CrSO3F (Pnma, no. 62) by DFT (r2SCAN) → total magnetic moment per atom 0.00 Bohr magnetons per atom
AlNiCoMn (P4mm, no. 99) by DFT (r2SCAN) → near-Fermi-level density of states (DOS, window half-width ≈ 0.2 eV) 0.347 states/eV per atom, mean Fermi speed 4.567 10⁵ m/s, degree of spin polarisation around E_F 16.14 %, maximum local spin moment 3.456 μ_B
NaBr (Pm-3m, no. 221), with the lattice vectors of NaCl by HSE06@PBE → calculated minimum direct energy gap 5.174 eV [experiment: unstrained NaBr (Fm-3m): band gap = 7.1 eV]
Ni2PtRu (R-3m, no. 166) by DFT (PBEsol) → calculated energy band gap 0.00 eV
Pb2In6RhEu2 (P4/mmm, no. 123) by PBE+U → length of lattice vector a 4.736 Å, unit cell dimension c 13.11 Å
Au4V (I4/m, no. 87) by DFT-LDA → volume 16.1 Å3/atom
Fe2NF (R3m, no. 160) by DFT (PBEsol) → total magnetic moment per atom 0.78 Bohr magnetons per atom
PbGe (I-4m2, no. 119) by DFT (PBEsol) → length of lattice vector a 5.635 Å, unit cell dimension c 3.136 Å, volumetric mass density 9.333 g cm⁻³, mean nearest-neighbour (NN) spacing 2.925 Å